DFT results

Q: What does DFT-HSE06 give for MnCs4As2Cl12 (R-3m)?
A: The calculated E_g is 3.34 eV.

Task: estimate the DFT-r2SCAN result for Au2MgY2 (P4/mbm).
Answer: electric field gradient V_zz at Y 3.85 ×10²¹ V/m², (V_xx − V_yy)/V_zz at the Y site 0.29, electric field gradient V_zz at Mg 1.36 ×10²¹ V/m², (V_xx − V_yy)/V_zz at the Mg site 0.00, modulus of the magnesium nuclear quadrupole coupling e²Qq/h 6.56 MHz and highest nuclear quadrupole resonance frequency of magnesium 1.97 MHz

Q: What does r2SCAN shifted to the HSE06 gap give for Cr2ScRbO8 (P-3m1)?
A: The energy at which direct absorption first reaches 1 per micrometre is 3.93 eV, the calculated optical absorption onset relative to E_g is 0.22 eV, the energy at which direct absorption first reaches 10 per micrometre is 4.02 eV, the α at 589 nm (direct transitions only) is 0.00 per μm and the η_max of an ideal 0.5 μm thick solar cell (direct transitions only) is 0.1 %.

Q: What does r2SCAN+rVV10 give for LaPtBi2 (P4/nmm)?
A: The electric field gradient V_zz at La is -4.56 ×10²¹ V/m², the (V_xx − V_yy)/V_zz at the La site is 0.00, the modulus of the lanthanum nuclear quadrupole coupling e²Qq/h is 22.7 MHz and the highest nuclear quadrupole resonance frequency of lanthanum is 4.87 MHz.

Task: estimate the DFT-r2SCAN result for Hf2Fe2CoIrAl2 (P-4m2).
Answer: V/N 13.9 Å3/atom

Task: estimate the r2SCAN+rVV10 result for EuCsAsS3 (P21/c).
Answer: V/N 27.8 Å3/atom
When EuCsAsS3 (P21/c) is measured, the volume is 27.98 Å³/atom (100 K, diffraction).

Q: What does DFT-r2SCAN give for Au5MgBa12 (Immm)?
A: The Bader partial charge averaged over Ba sites is 0.85 e, the Bader partial charge averaged over Mg sites is -1.62 e and the Bader partial charge averaged over Au sites is -1.61 e.

Q: What does r2SCAN+rVV10 give for C8H8O4F2 (P-1)?
A: The C24 is -3.5 GPa, the C25 is 5.6 GPa, the C26 is -5.7 GPa, the C34 is 0.8 GPa, the C35 is 0.7 GPa and the C36 is 0.1 GPa.

Task: estimate the r2SCAN+U result for Re2CuBa4O12 (C2/m).
Answer: modulus of the rhenium nuclear quadrupole coupling e²Qq/h 636 MHz and highest nuclear quadrupole resonance frequency of rhenium 188 MHz

Task: estimate the DFT-r2SCAN result for CsCl-type LaTl (Pm-3m).
Answer: V/N 31.5 Å3/atom
In the lab, it shows a volume of 30.49 Å³/atom (diffraction).

Task: estimate the DFT-r2SCAN result for Mn2Pd8In (C2/m).
Answer: heat of formation -0.42 eV per atom

Task: estimate the r2SCAN+rVV10 result for C18H34CoN4O14 (P-1).
Answer: heat of formation -0.59 eV per atom